crystal  space group  system  theory  remark  result  measured
ScAgTe2  R3m  (11-20) surface, 4.2 Å film  r2SCAN meta-GGA  -  ionization potential 5.7 eV  -
SrAuIn(100) surface  Pnma  t_film = 3.8 Å  HSE12s  -  density of states within about 0.2 eV of the Fermi energy 0.754 states/eV per atom  -
WCo2Al  P4/mmm  -  DFT-LDA  -  density of states within about 0.2 eV of the Fermi energy 0.473 states/eV per atom; mean Fermi velocity ⟨vF⟩ 3.859 10⁵ m/s  -
WMo(100) surface  P4/nmm  t_film = 6.7 Å  HSE06 hybrid DFT  -  density of states within about 0.2 eV of the Fermi energy 0.614 states/eV per atom  -
CuAl6  Fmmm  -  r²SCAN-L  -  density of states within about 0.4 eV of the Fermi energy 0.341 states/eV per atom  -
AsSeCl  -  v_Cl⁰ in a sheet, calculated in a cell of 36 atoms  TASK  -  total magnetic moment per cell 1 Bohr magnetons; max. atomic spin moment ms 0.117 Bohr magnetons  -
indium monotelluride (InTe)  I4/mcm  (101) slab, t_film = 8.1 Å  GGA-PBEsol  -  electron affinity 4.1 eV  -
Zr4Zn2In5  P2/m  Hg substituting for Zn, 16.7% Hg  SOGGA  -  density of states within about 0.4 eV of the Fermi energy 0.500 states/eV per atom  -
baddeleyite-type TaNO  -  -  r2SCAN meta-GGA  -  atomic volume 11 Å^3/atom  volume 10.66 Å³/atom (diffraction)
KCd2F5  Immm  Br substituting for F (3-fold site), 1 in 20  vdW-DF3-opt2  doubtful: it includes the strain energy of another functional's geometry  energy of substitution 2.7 eV  -
CrAl2  I41/amd  -  GGA-PBEsol  -  C13 86.65 GPa; C33 163.7 GPa; C44 102.0 GPa; max. atomic spin moment ms 2.104 Bohr magnetons; polycrystalline Poisson's ratio ν (Hill average) 0.232; polycrystalline longitudinal sound velocity 7.259 km s⁻¹  -
ThCr2Si2-type BaRu2As2(101) surface  -  t_film = 11.8 Å  r2SCAN meta-GGA  -  E_vac − EF 4.2 eV  -
SrTi2Nb2O6  P4/mmm  v_O⁰ (4-fold site), 33-atom supercell, referenced to the pure elements  r2SCAN meta-GGA  -  formation enthalpy 6.5 eV  -
Al2B3P4As  R3m  -  MACE-MPA-0 (machine-learned potential)  -  minimum optical phonon frequency ω_min at the Γ point (imaginary modes negative) 73.10 cm^-1  -
CaPdF5  C2/c  -  r2SCAN meta-GGA  -  lattice parameter along the a axis 9.206 Å; b-axis length 6.385 Å; unit cell dimension c 8.156 Å; cell angle beta (conventional cell) 116.4 °  -
Zr2Al3  Fdd2  (100) surface, 9.6 Å film  DFT-LDA  doubtful: it includes the strain energy of another functional's geometry  surface energy per unit area 2.0 J m⁻²  -
Ca3Pd2Ga3Ge  P31m  Ge_Ga⁰, 27-atom supercell, referenced to the pure elements  r2SCAN meta-GGA  -  formation enthalpy 0.2 eV  -
T′-lanthanum cuprate  -  Br_O (6-fold site), 1 out of 20  GGA-PBEsol  -  energy of substitution 2.2 eV  -
Pd5AuCu4  Amm2  -  r²SCAN+D3(BJ)  -  atomic volume 14 Å^3/atom  -
Ta2Nb  I4/mmm  -  r2SCAN meta-GGA  -  density of states within about 0.4 eV of the Fermi energy 1.307 states/eV per atom  -
Pb3SnSe4(010) surface  C2/m  t_film = 8.6 Å  HISS+SOC  -  calculated min. direct gap 1.273 eV  -
Sc2In3N5  R3m  (11-20) surface, 7.0 Å film  DFT-LDA  -  calculated min. direct gap 0.923 eV  -
Sc5AsSe5  C2/m  (100) surface, 17.1 Å film  r2SCAN meta-GGA  -  surface energy per unit area 1.3 J m⁻²  -
Ti2Co(101) surface  I4/mmm  t_film = 11.3 Å  GGA-PBEsol  -  density of states within about 0.2 eV of the Fermi energy 1.050 states/eV per atom; max. atomic spin moment ms 0.000 Bohr magnetons; degree of spin polarisation around EF 0.25 %  -